DFT results

formula & symmetry & case & experiment & method & remark & result \\
\hline
La3Ag3Al2 & P4/mmm & - & - & r2SCAN & - & net spin moment 0.00 Bohr magnetons per atom \\
tetragonal BiCr$_{2}$Si & P4/nmm, No. 129 & - & - & r2SCAN+rVV10 & - & heat of formation -0.03 eV/atom \\
hexagonal CaMn$_{3}$Pd$_{2}$ & P6/mmm, No. 191 & - & - & r2SCAN & - & bulk modulus 77 GPa \\
orthorhombic Na$_{4}$O$_{4}$Pb & Cmcm, No. 63 & - & - & HSE06 & - & theoretical min. direct gap 2.88 eV; theoretical band gap with SOC 2.89 eV \\
tetragonal CdF$_{2}$Na$_{2}$O & I4/mmm, No. 139 & - & - & HSE06 & - & theoretical min. direct gap 4.18 eV; theoretical band gap with SOC 2.02 eV \\
defect-spinel Al$_{2}$S$_{3}$ & - & - & Al2S3 (P61): cohesive energy 4.59 eV per atom (heats of formation); Al2S3 (hexagonal, P63mc): density 2.37 g/cm³ & r2SCAN & - & mass per unit volume 2.68 g/cm^3; E$_{compound}$ − E$_{competing}$ phases -67 meV per atom; cohesion energy 4.45 eV/atom \\
orthorhombic Al$_{2}$Au$_{3}$Ga$_{4}$ & Immm, No. 71 & - & - & r2SCAN & - & V/N 18.5 Å^3/atom \\
orthorhombic ordered Bi$_{2}$Te$_{0.5}$S$_{2.5}$ & Cmc2$_{1}$, No. 36 & - & - & r2SCAN+rVV10 & - & heat of formation -0.41 eV/atom \\
Ho2In3 & P4/m & - & - & r2SCAN & - & mass per unit volume 8.80 g/cm^3; E$_{compound}$ − E$_{competing}$ phases 38 meV per atom; Fermi-level density of states 0.54 per eV per atom \\
ZrNb3Mn4Sb4 & P-43m & (100) surface & - & PBEsol & - & surface energy 1.82 J/m² \\
tetragonal CuFeO$_{2}$ & I$\bar{4}$2d, No. 122 & - & CuFeO2 (delafossite, rhombohedral, R-3m): saturation moment per atom 1.25 μB (powder, in a saturating field, 8 K, pulsed-field magnetization) & r2SCAN+U & - & net spin moment 0.00 Bohr magnetons per atom \\
orthorhombic Ta$_{3}$V & Pnnm, No. 58 & - & - & r2SCAN & the magnetic order is undecided & maximum atomic magnetic moment μ$_{max}$ 0.94 Bohr magnetons; μ$_{0M}$ 0.00 T; absolute spin polarisation at the Fermi level 0.00 %; min(E$_{non}$-FM) − E$_{FM}$ -1 meV per magnetic atom \\
rhombohedral Al$_{2}$BiSe$_{5}$ & R$\bar{3}$m, No. 166 & - & - & r2SCAN+rVV10 & - & V/N 26.5 Å^3/atom \\
SrLaCrTcO6 & P2_1, no. 4 & - & - & r2SCAN+U & - & net spin moment 0.00 Bohr magnetons per atom \\
(110) monoclinic HgKSn surface & C2/m, No. 12 & - & - & r2SCAN+rVV10 & - & E$_{vac}$ − E$_{F}$ 3.14 eV \\
triclinic AuBiO$_{6}$Sc$_{2}$ & P1, No. 1 & - & - & r2SCAN+rVV10 & - & net spin moment 0.00 Bohr magnetons per atom \\